DFT results

Task: estimate the HSE result for CuAl3 (P2/c).
Answer: calculated band gap 0.00 eV

Q: What does HSE give for SnBaO₂ (No. 59) (remark: doubtful: two programs disagree under PBEsol)?
A: The crystallographic density Dx is 4.842 g/cc.

Task: estimate the OFR2 result for NiIn₅ (No. 123) (lattice parameters set to Mg₅Ni values).
Answer: DOS near EF (about ±0.2 eV) 0.393 states/eV per atom

Q: What does GGA-PBEsol give for ordered BeSn₀.₅Si₀.₅P₂ (No. 82)?
A: The E_f is -0.30 eV per atom.

Task: estimate the GGA-PBEsol result for PdKNaC₂ (No. 156).
Answer: bulk modulus B0 42 GPa

Q: What does HLE16 give for trigonal selenium (No. 152)?
A: The calculated min. direct gap is 1.372 eV.
As measured, it has a smallest direct gap of 1.95 eV (at an unstated temperature).

Q: What does GGA-PBEsol give for Pb₃CGe₂ (No. 119)?
A: The DOS near EF (about ±0.2 eV) is 0.314 states/eV per atom, the polycrystalline shear modulus in the Voigt-Reuss-Hill approximation is 15.85 GPa, the Hill-averaged Young's modulus is 43.15 GPa, the C11 is 65.46 GPa, the C12 is 48.01 GPa and the C13 is 43.13 GPa.

Task: estimate the HSE result for Mg3Mn3Se4Te2 (P3m1) (+2% biaxial strain in the (0001) plane) (remark: not the ground state).
Answer: maximum local spin moment 4.625 μ_B, total energy per atom referenced to zero strain 5.490 meV per atom and average in-plane stress (σxx + σyy)/2 (tensile > 0) 1.518 GPa

Q: What does LDA give for Cu₃NiY₄ (No. 123)?
A: The calculated band gap is 0.00 eV.

Task: estimate the GGA-PBEsol result for SnZrVWS₈ (No. 2).
Answer: DOS near EF (about ±0.4 eV) 0.464 states/eV per atom, polycrystalline shear modulus in the Voigt-Reuss-Hill approximation 27.22 GPa, Hill-averaged Young's modulus 66.08 GPa, Hill-averaged Poisson ratio 0.214, polycrystalline P-wave velocity 3.990 km s⁻¹ and aggregate shear-wave velocity VS 2.408 km s⁻¹

Task: estimate the r²SCAN result for La₄Se₃O₄ (No. 38).
Answer: lowest optical phonon frequency at Γ (imaginary shown as negative) 39.02 cm^-1 and orientationally averaged refractive index in the long-wavelength limit 2.760

Q: What does M06-2X give for BiLiSSe (No. 160)?
A: The calculated min. direct gap is 4.324 eV.

Task: estimate the PET-OMAD-S (machine-learned potential) result for Ga2AlNP2 (I-4m2).
Answer: E_f -0.35 eV per atom

Q: What does rev-vdW-DF2 give for scandium(III) telluride (No. 15)?
A: The DOS near EF (about ±0.2 eV) is 0.037 states/eV per atom.

Q: What does SCAN give for ordered BeSe₀.₅S₀.₅ (No. 65)?
A: The hole effective mass mh* harmonically averaged over directions is 0.597 mₑ and the mixing energy relative to BeS and BeSe in the P42/mnm structure is 7.463 meV per atom.

Q: What does SevenNet-l3i5+D3(BJ) (machine-learned potential) give for CaIn2O4 (Cmcm) (+1.5% biaxial strain in the (100) plane, other dimensions held)?
A: The total energy per atom referenced to zero strain is 5.780 meV per atom and the average in-plane stress (σxx + σyy)/2 (tensile > 0) is 4.653 GPa.